First-principles data

Sr2AuSb (Fm-3m) by LDA (remark: without LO-TO splitting) => maximum zone-center phonon frequency (no LO-TO splitting) 125 cm⁻¹
Pb4Se2STe (Cm) by PBEsol (remark: without LO-TO splitting) => maximum zone-center phonon frequency (no LO-TO splitting) 173 cm⁻¹
Ti3Ru2Ga (P4/mmm), cell parameters taken from Ti3Fe2Ga by r²SCAN => mean nearest-neighbour (NN) spacing 2.589 angstrom, average distance from the Ru site to its 8 nearest neighbors 2.574 angstrom
Cs2AuAlH6 (Cm), on the lattice of Cs2AuGaH6 by PBEsol => lowest optical phonon frequency at Γ (imaginary shown as negative) 33.53 cm⁻¹
calcium nitride (Ca3N2) (P-3m1), under biaxial strain of +1.2% in the (10-10) plane by r²SCAN => lowest optical phonon frequency at Γ (imaginary shown as negative) 117.9 cm⁻¹
Sr6ZrSe8 (Fm-3m) by r²SCAN => E_f -2.21 eV atom⁻¹
kesterite Ag2ZnSiS4 by DD-r²SCANH => calculated E_g (direct) 3.404 eV; vs expt.: Ag2ZnSiS4 (Pc): optical gap 3.28 eV (at an unstated temperature, by diffuse reflectance spectroscopy)
Cs2NaZnF6 (Fm-3m), at 4 GPa by HSEsol => average volume per atom 14.9 Å³/atom
defect chalcopyrite CdAl2Te4 (I-4) by PET-OMAD-S (machine-learned potential) => elastic stiffness c44 26.53 GPa, ν (Hill average) 0.244, longitudinal sound speed in the polycrystalline material 3.224 km s⁻¹, transverse sound velocity v_t of the polycrystalline aggregate 1.875 km s⁻¹, Debye temperature from elastic constants 195.9 K
RbKPdBr4 (Pmmm) by PET-MAD-S 1.6 (machine-learned potential) => E_f -1.47 eV atom⁻¹
Mg2AlNbO6 (Fm-3m) by HSE06 => median energy of optical excitations 10.02 eV
MoGaN2 (P3m1) by PET-MAD-S 1.6 (machine-learned potential) (remark: without LO-TO splitting) => maximum zone-center phonon frequency (no LO-TO splitting) 753 cm⁻¹